Ca2FSb (Pmmn, no. 59) / DFT (PBEsol) / formation energy: -2.1 eV/atom
CuSn (P21/m) / optB88-vdW (remark: doubtful: it includes the strain energy of another functional's geometry) / formation energy: 0.1 eV/atom
Ba-Al-Ag compound Ba2Al3Ag (R-3m, no. 166) / hybrid DFT (HSE06) (remark: doubtful: it includes the strain energy of another functional's geometry) / formation energy: -0.2 eV/atom
ordered NiAl1.5In0.5 (Pn-3m, no. 224) / MACE-MPA-0 (machine-learned potential) / formation energy: -0.3 eV/atom
Co-Cu-Pt compound CoCuPt8 (Cmmm, no. 65) / DFT-LDA (remark: doubtful: it includes the strain energy of another functional's geometry) / formation energy: 0.0 eV/atom
LaScS2 (R-3m) / SevenNet-l3i5 (machine-learned potential) / formation energy: -2.0 eV/atom
A15 Mo3Al (Pm-3n) / MS1 / formation energy: -0.2 eV/atom
BiGaInN (Pmn2_1, no. 31) / PET-OMat-S (machine-learned potential) / formation energy: 0.2 eV/atom
tantalum selenide Ta3Se (Pm-3n, no. 223) / DFT-LDA / formation energy: 0.0 eV/atom
Mg5OTe4 (I-4m2, no. 119) / DFT-LDA (remark: doubtful: it includes the strain energy of another functional's geometry) / formation energy: -1.1 eV/atom
strontium lutetium gold sulfide SrLuAuS3 (Cmcm, no. 63) / DFT (r2SCAN) / formation energy: -1.8 eV/atom
gamma-titanium aluminide (P4/mmm, no. 123) / DFT-LDA (remark: doubtful: it includes the strain energy of another functional's geometry) / formation energy: -0.4 eV/atom [expt.: formation enthalpy = -72.7 kJ/mol]
C4Si3Zr (R3m, no. 160) / RPA@r2SCAN / formation energy: -0.1 eV/atom
Mg2Be3S4Se (Imm2) / PET-MAD-S 1.6 (machine-learned potential) / formation energy: -1.3 eV/atom
lithium beryllium arsenide LiBeAs (P6_3/mmc, no. 194) / PET-OMat-S (machine-learned potential) / formation energy: -0.4 eV/atom
Zn2GaAl2 (P-3m1) / hybrid DFT (HSE06) / formation energy: 0.2 eV/atom